Computed values

Ta2NbVO10 in Cm by PET-OMat-S (machine-learned potential) => mean atomic volume 13.6 Å^3/atom
Ag2ZnSnS4 in Aem2 by PBEsol => E − E(I-42m ordering) -4.609 meV per atom
Ac2O3 (actinium sesquioxide) in P-3m1 by r2SCAN => mean atomic volume 18.3 Å^3/atom; vs measured: volume = 18.16 Å³/atom (diffraction)
AsN9 in R-3, at the lattice parameters of SbN9 by r2SCAN+D3(BJ) => computed smallest valence-to-conduction band gap at the same k-point 3.613 eV
Ni13Co2 in C2/m by r2SCAN => near-Fermi-level density of states (DOS, window half-width ≈ 0.4 eV) 1.078 states/eV per atom, DOS spin polarization near E_F -74.00 %, maximum spin magnetic moment on a single atom 2.040 μ_B
CoNi5 in P-62m, biaxially strained by +2% in the (0001) plane, cell otherwise fixed by r2SCAN => near-Fermi-level density of states (DOS, window half-width ≈ 0.2 eV) 1.422 states/eV per atom, DOS spin polarization near E_F -79.23 %, maximum spin magnetic moment on a single atom 2.068 μ_B, strain-induced change in total energy 12.25 meV per atom, half-trace of the in-plane stress tensor (compression negative) 9.191 GPa
Pd3Se4 in Fd-3m, at the lattice parameters of Mn3Se4 by PBEsol => incompressibility 119 GPa
In6AlP3As4 in R3m by SevenNet-l3i5 (machine-learned potential) => formation energy -0.07 eV atom⁻¹